Within r²SCAN+U+rVV10, NiSn2O5 [Cc, no. 9] is found to have a largest site-resolved magnetic moment of 1.69 μB, a magnetic polarization J of 0.00 T and a FM stabilisation energy against the most favourable competing order of -1 meV per magnetic atom.

Mn2SbAs [P-6m2, no. 187] was studied in r2SCAN, where its largest site-resolved magnetic moment equals 3.84 μB, its magnetic polarization J equals 1.11 T, its magnitude of the spin polarization at the Fermi level equals 5 % and its FM stabilisation energy against the most favourable competing order equals 66 meV per magnetic atom.

FeRh3Bi12 [R-3, no. 148] was studied in LDA, where its formation energy equals -0.07 eV per atom.

Within r2SCAN, LiMnCuGa [F-43m, no. 216] is found to have a mass density of 6.16 g cm⁻³, an E_hull (compound itself excluded from the hull) of 34 meV/atom, an atomization energy per atom of 3.10 eV per atom and a DOS at E_F of 0.17 per eV per atom.

Within r2SCAN, Sr3LaWN5 [C2/c, no. 15] is found to have an atomic volume of 17.8 Å3/atom.

Nb3Mo2C [C2/m, no. 12] was studied in r2SCAN, where its mass density equals 8.62 g cm⁻³, its E_hull (compound itself excluded from the hull) equals 146 meV/atom, its atomization energy per atom equals 6.57 eV per atom and its DOS at E_F equals 0.51 per eV per atom.

Within r²SCAN+U, Sr3MnTc2O9 [C2/c] is found to have a largest site-resolved magnetic moment of 3.23 μB, a magnetic polarization J of 0.00 T and a magnitude of the spin polarization at the Fermi level of 0.00 %.

Within r2SCAN, Ba2AgAu6 [Pm, no. 6] is found to have a mass density of 11.46 g cm⁻³, an E_hull (compound itself excluded from the hull) of 25 meV/atom, an atomization energy per atom of 3.61 eV per atom and a DOS at E_F of 0.31 per eV per atom.

The (211) surface plane of KTaO3 (potassium tantalum oxide) [Pm-3m, no. 221] was studied in r2SCAN, where its E_surf equals 1.07 J/m².

Within r2SCAN, B3NO6 [P1] is found to have a computed bandgap of 1.66 eV.

Ba5Pb2Te4 [R-3m, no. 166] was studied in optB86b-vdW, where its computed bandgap equals 0.00 eV.

Within r²SCAN+U, Sr3Ca5Mn8O24 [Pmc21] is found to have a net magnetic moment μ of 0.00 μB/atom.

Mg2AsBr [I-42d, no. 122] was studied in HSE06, where its computed smallest direct gap equals 2.45 eV.

Within r²SCAN+rVV10, TbTiTaN4 [Pbca, no. 61] (remark: 4f moments left out) is found to have a net magnetic moment μ of 0.00 μB/atom.

La2CoSnO6 [P2_1/c, no. 14] was studied in r²SCAN+U+rVV10, where its atomic volume equals 13.0 Å3/atom.

Within r2SCAN, MgVO2 [I41/amd] is found to have a mass density of 4.63 g cm⁻³, an E_hull (compound itself excluded from the hull) of 32 meV/atom and an atomization energy per atom of 5.60 eV per atom.

Within r²SCAN+rVV10, Pb4S3F2 [R-3m, no. 166] is found to have a modulus of rigidity (G) of 27 GPa and an E of 71 GPa.

Within r2SCAN, LaCo2 [I41/amd] is found to have a mass density of 7.30 g cm⁻³, an E_hull (compound itself excluded from the hull) of 110 meV/atom, an atomization energy per atom of 4.40 eV per atom and a DOS at E_F of 0.76 per eV per atom.

Ti3Mn3Si2As [P-62m, no. 189] was studied in r2SCAN, where its formation energy equals -0.69 eV per atom.

Ag2SiO3 (silver metasilicate) [P2_12_12_1, no. 19] was studied in the RPA on the volume (on r²SCAN's orbitals), where its RPA equilibrium volume equals 13.40 Å3/atom. When it is measured, the volume is 13.35 Å³/atom (diffraction).

Within r²SCAN+rVV10, Cs9MgAs8Cl7 [P-42m, no. 111] is found to have a mass density of 3.38 g cm⁻³, an E_hull (compound itself excluded from the hull) of 139 meV/atom and an atomization energy per atom of 3.06 eV per atom.

ZrTiCrMn2Ni [Cm, no. 8] was studied in r2SCAN, where its formation energy equals -0.17 eV per atom.

Ge13Si4 [Fd-3m, no. 227] (no spin) was studied in r2SCAN, where its mass density equals 4.07 g cm⁻³ and its atomization energy per atom equals 4.01 eV per atom.

Within r²SCAN+U, YNiCoO4 [Pnma, no. 62] is found to have a net magnetic moment μ of 0.29 μB/atom.